Simulation summary

With r2SCAN, we obtain for CsKTeCl6 (F-43m, #216) (uniaxial strain ε = -2% along [110]) a theoretical band gap of 2.9 eV.
With PBE, we obtain for Li4Sr (P63/mmc) (-1.2% uniaxial strain along [0001]) a theoretical band gap of 0.0 eV.
Calculations on WSSe (P-6m2) with PBE yield a theoretical band gap of 0.3 eV. Experimentally, WSSe (P3m1) has an optical gap of 1.84 eV (film, 1 layer, photoluminescence band centre).
Calculations on spinel MgIn2O4 (Fd-3m, #227) (under 1.5 GPa pressure) with PBEsol+D3(BJ) yield a theoretical band gap of 2.0 eV.
With PBE, we obtain for PdAgAl4 (R-3m, #166) (under 7.5 GPa pressure) a theoretical band gap of 0.0 eV.
Calculations on VPtS2Se2 (P2/m, #10) with r2SCAN+rVV10 yield a theoretical band gap of 0.0 eV.
Calculations on GaY3N4 (P-43m, #215) with PBEsol yield a theoretical band gap of 0.4 eV.
With PBE, we obtain for SrBiO2Cl (Cmcm) a theoretical band gap of 3.5 eV. When SrBiO2Cl (Cmcm) is measured, the band gap is 3.5 eV (powder).
Calculations on MgZn (Pm-3m, #221) (under 5 GPa pressure) with PBEsol yield a theoretical band gap of 0.0 eV. In the lab, MgZn (phase not stated) at ambient pressure shows a band gap of 0 eV (metallic, no gap).
With PBEsol, we obtain for WO3 (Pm-3m, #221) (uniaxial strain ε = -1.5% along [001]) a theoretical band gap of 0.5 eV. In the lab, unstrained WO3 (phase not stated) shows a band gap of 2.7 eV (indirect, approximate).
Calculations on a sheet of LaLuGeI2 (-1.2% biaxial strain in its plane) with PBEsol (remark: doubtful: the gap is so narrow that the bands may be crossed or inverted) yield a theoretical band gap of 0.1 eV.
Calculations on a two-dimensional crystal of SnGeTe4 with WC yield a theoretical band gap of 0.0 eV.